Formula & Symmetry & System & Method & Mean atomic volume [Å^3/atom] & experimental value \\
\hline
CaZn$_{2}$Sb$_{2}$ & P$\bar{3}$m1, trigonal & at 1 GPa & DFT (PBEsol) & 24.3 & CaZn2Sb2 (P-3m1) at ambient pressure: volume = 25.50 Å³/atom (diffraction) \\